Formula, Symmetry, Theory, Calculated band gap [eV], experiment
TaCoBaO5, "C2/c, #15", r2SCAN+U, 1.41, -
In4Ag4Mg5, "I4/m, #87", DFT (r2SCAN), 0.00, -
Cu4CoBr6F, Cm, hybrid DFT (HSE06), 0.00, -
AuFr2Br7, "I4/mmm, #139", hybrid DFT (HSE06), 1.95, -
PdRuCaSi2, "I-4m2, #119", DFT (r2SCAN), 0.00, -
Ti4Tl2O9, "C2/m, #12", DFT (r2SCAN), 3.11, -
IrMgKCl6, "P-31c, #163", hybrid DFT (HSE06), 3.90, -
RbCl3, "Pnma, #62", hybrid DFT (HSE06), 3.96, -
Al4AuYSi2, "R-3m, #166", DFT (r2SCAN), 0.00, -
CeP2S6, "P42/m, #84", hybrid DFT (HSE06), 1.73, -
Ti3Pt4Sb4, I-42m, hybrid DFT (HSE06), 1.43, -
K2Bi2PaS6, C2/m, hybrid DFT (HSE06), 2.05, -
SnNi2Mg2, "Immm, #71", hybrid DFT (HSE06), 0.00, -
Mg4CuO5, "C2/m, #12", hybrid DFT (HSE06), 3.63, -
AgTiZr4, "P4/mmm, #123", DFT (r2SCAN), 0.00, -
marcasite-type CoSe2, -, hybrid DFT (HSE06), 0.00, "CoSe2 (Pa-3): band gap = 0 eV (a metal, no gap)"